Calculated properties

Within r2SCAN, PuMn2 in Fd-3m is found to have an atomic volume of 13.1 Å3/atom.
Within r2SCAN, Bi12HfO20 in I23, #197 ((001) biaxial strain, ε = +1.2%) is found to have an atomic volume of 16.7 Å3/atom.
PtRh6 in C2/m, #12 was studied in r2SCAN+rVV10, where its atomic volume equals 13.8 Å3/atom.
Within HSE06, ZrPt5Co2 in I4/mmm (spins alternating (100) planes) is found to have an atomic volume of 15.2 Å3/atom.
Within PBEsol, BaCaO6Ru2 in Pmn21, #31 is found to have an atomic volume of 11.9 Å3/atom.
Rh8V in I4/mmm, #139 was studied in PBEsol, where its atomic volume equals 13.4 Å3/atom.
Within rVV10, C6H2F4 in P21/c, #14 is found to have an atomic volume of 10.9 Å3/atom. Measurements on C6H2F4 (P21/c) find a volume of 11.81 Å³/atom (173 K, diffraction).
V2MoO6 in P-31m was studied in r2SCAN, where its atomic volume equals 10.1 Å3/atom.